DFT results

BaSr3Zn2 [C2/m]; r2SCAN; volume: 42.6 Å³ per atom
AuCuZn2 [I-4m2]; r2SCAN; volume: 14.1 Å³ per atom; vs experiment: AuCuZn2 (Fm-3m): volume = 14.38 Å³/atom (diffraction)
Sn4SbTe7 [P-3m1]; r2SCAN+rVV10; volume: 32.1 Å³ per atom
C10H13ClN6O3 [P-1]; r2SCAN+rVV10; volume: 9.2 Å³ per atom